* HoRh2 (space group Fd-3m): LAK volume 18.2 Å³/atom [experiment: volume 17.06 Å³/atom (diffraction)]
* Ta4AlC3 MAX phase: PBEsol volume 12.6 Å³/atom [experiment: volume 12.64 Å³/atom (293 K, diffraction)]
* hexagonal Mn5Si3 (space group P63/mcm): PBE volume 11.5 Å³/atom [experiment: volume 12.44 Å³/atom (diffraction)]
* lanthanum germanide La5Ge3 (space group P63/mcm): PET-OMATPES (a learned potential that was trained on r²SCAN), at its own relaxed structure and not DFT's volume 30.6 Å³/atom
* h-LuMnO3 (space group P63cm): PBEsol volume 11.6 Å³/atom [experiment: volume 11.98 Å³/atom (diffraction)]
* CaB3O3(OH)5·4H2O (space group P21/c): r²SCAN+rVV10 volume 8.1 Å³/atom
* CaF2 (space group Fm-3m): HSEsol volume 13.1 Å³/atom [experiment: volume 13.59 Å³/atom (diffraction)]
* strontium niobium oxide Sr5Nb4O15 (space group P-3c1): HSE06 volume 13.3 Å³/atom [experiment: volume 13.30 Å³/atom (293 K, diffraction)]
* pyrite-type MnTe2 (space group Pa-3): LAK volume 30.2 Å³/atom [experiment: volume 27.89 Å³/atom (diffraction)]
* sodium ytterbium sulfide NaYbS2 (space group R-3m): PBE+D3 volume 21.3 Å³/atom [experiment: volume 22.07 Å³/atom (diffraction)]
* zinc-blende HgTe: r²SCAN-L volume 36.3 Å³/atom [experiment: volume 34.01 Å³/atom (diffraction)]
* AgPd(IO3)3 (space group P-1): rVV10 volume 15.8 Å³/atom [experiment: volume 15.61 Å³/atom (173 K, diffraction)]